First-principles data

Zn₂La in #74 by AM05 → N(E) within ~0.2 eV of E_F 0.808 states/eV per atom
Au₂Lu in #191, ε = +3.6% along [0001], all other strain components zero by HSE06 → N(E) within ~0.2 eV of E_F 0.491 states/eV per atom, average electron speed at the Fermi level 7.239 10⁵ m/s
NiCo6Ge in P-6m2 by PBEsol → N(E) within ~0.2 eV of E_F 1.171 states/eV per atom, spin polarisation near the Fermi level -68.48 %, maximum spin magnetic moment on a single atom 1.437 μ_B, magnetocrystalline anisotropy energy E_MCA (positive favors an easy axis) 0.009 meV atom⁻¹, uniaxial magnetocrystalline anisotropy constant K_u (positive for easy axis) 0.128 MJ/m³, orbital contribution to the magnetic moment of the most magnetic element 0.068 μ_B
MoNbN₂ in #166 by r2SCAN → N(E) within ~0.2 eV of E_F 0.671 states/eV per atom, average electron speed at the Fermi level 5.274 10⁵ m/s
Cu₆TaTi₂ in #191, under 4.5 GPa by vdW-DF-cx → N(E) within ~0.2 eV of E_F 0.481 states/eV per atom
Ti₂HfSSe₅ in #156 by LDA → N(E) within ~0.2 eV of E_F 0.262 states/eV per atom
Fe2S3 in C2/m by LDA → N(E) within ~0.2 eV of E_F 0.913 states/eV per atom, spin polarisation near the Fermi level -37.99 %, maximum spin magnetic moment on a single atom 2.425 μ_B
ordered CoGa₀.₂Al₀.₈ in #123 by LAK → N(E) within ~0.2 eV of E_F 0.403 states/eV per atom
Ag₃TiHf in #99, cell parameters taken from HfTiCu₃ by SCAN+rVV10 → N(E) within ~0.2 eV of E_F 0.332 states/eV per atom, spin polarisation near the Fermi level -4.99 %, maximum spin magnetic moment on a single atom 0.438 μ_B
Ni₇Zr in #187 by r2SCAN → N(E) within ~0.2 eV of E_F 1.326 states/eV per atom, spin polarisation near the Fermi level -71.50 %, Voigt–Reuss–Hill shear modulus 57.91 GPa, isotropic Young's modulus in the Voigt–Reuss–Hill (VRH) scheme 158.0 GPa, C11 269.4 GPa, C12 163.3 GPa
PdUAs₂ in #129 by optB88-vdW → N(E) within ~0.2 eV of E_F 1.259 states/eV per atom, spin polarisation near the Fermi level 74.22 %, maximum spin magnetic moment on a single atom 1.348 μ_B; vs lab value: ordered moment 1.69 μB (for U, at 8.7 K, by neutron diffraction)
NiAs-type SnIr in #194 by BEEF-vdW → N(E) within ~0.2 eV of E_F 0.412 states/eV per atom, average electron speed at the Fermi level 7.378 10⁵ m/s